Simulation summary

Calculations on BeSiTe4Tl2 (space group #121) with DFT-PBEsol yield a mean atomic volume of 28.1 Å3/atom.
With DFT-PBEsol, we obtain for Ge2Sn (space group #74) a mean atomic volume of 26.6 Å3/atom.
With DFT-r2SCAN, we obtain for TiIrZn2 (space group F-43m) a mean atomic volume of 14.3 Å3/atom.
Calculations on HgSe2Zn (space group #8) with DFT-HSE06 yield a mean atomic volume of 26.2 Å3/atom.
With DFT-r2SCAN, we obtain for Al4Co5Ta (space group #123) a mean atomic volume of 11.7 Å3/atom.
With PET-OMat-S (machine-learned potential), we obtain for B4FeMo3 (space group #6) a mean atomic volume of 9.9 Å3/atom.
Calculations on AuCl4K (space group #14) with PET-OMat-S (machine-learned potential) yield a mean atomic volume of 31.3 Å3/atom. As measured, it has a volume of 27.61 Å³/atom (diffraction).
Calculations on Ga3InSe4Te4 (space group #1) with DFT-HSE06 yield a mean atomic volume of 29.2 Å3/atom.
With DFT-PBEsol, we obtain for Ag5Ni3Pt (space group #44) a mean atomic volume of 14.4 Å3/atom.
With N12, we obtain for Mn3ReSi4Sr4 (space group #121) a mean atomic volume of 22.7 Å3/atom.
Calculations on CoGa3Ti2 (space group #194) with DFT-r2SCAN yield a mean atomic volume of 14.4 Å3/atom.
With DFT-r2SCAN, we obtain for C2Ge3PbSi14 (space group #6) a mean atomic volume of 19.4 Å3/atom.
With PET-MAD-S 1.6 (machine-learned potential), we obtain for Ta3Au2 (space group I4/mmm) a mean atomic volume of 17.5 Å3/atom.
With PET-OMat-S (machine-learned potential), we obtain for Ca2PdPtIn12 (space group I4/mmm) a mean atomic volume of 26.3 Å3/atom.
With r2SCAN+rVV10, we obtain for AsLiSr (space group #62) a mean atomic volume of 22.9 Å3/atom. Experimentally, it has a volume of 23.13 Å³/atom (295 K, diffraction).
With DFT-PBEsol, we obtain for HfO6ScTa (space group #102) a mean atomic volume of 12.0 Å3/atom.